Calculations on Lu3Mg2Ge3 (P63/mcm, No. 193) with r2SCAN yield a volume per atom of 22 Å³ per atom.
Calculations on irarsite (IrAsS) (P213, No. 198) with HSE06 yield a calculated min. direct gap of 2.91 eV.
Calculations on BeCr2O4 (Pnma, No. 62) with r2SCAN+U yield a volume per atom of 9 Å³ per atom.
Calculations on BiCdO2I (P21/m, No. 11) with HSE06 yield a volume per atom of 23 Å³ per atom.
With r2SCAN, we obtain for Li3BP2O8 (P-1, No. 2) a volume per atom of 10 Å³ per atom. In experiments on it, the volume is 9.97 Å³/atom (293 K, diffraction).
Calculations on LiCdInO3 (C2/m) with r2SCAN yield a ρ of 6.62 g/cm^3, a formation energy with respect to competing phases of 26 meV/atom and a cohesion energy of 3.95 eV atom⁻¹.
Calculations on CuAg3Al9 (I4mm, No. 107) (wavelength: 633, thickness: 10) with r2SCAN+rVV10, from the optical spectrum yield a plasma frequency of the conduction electrons of 7.33 eV.
Calculations on Tl2BaW2O8 (R-3m, No. 166) with r2SCAN yield a total magnetic moment per atom of 0.0 μ_B/atom.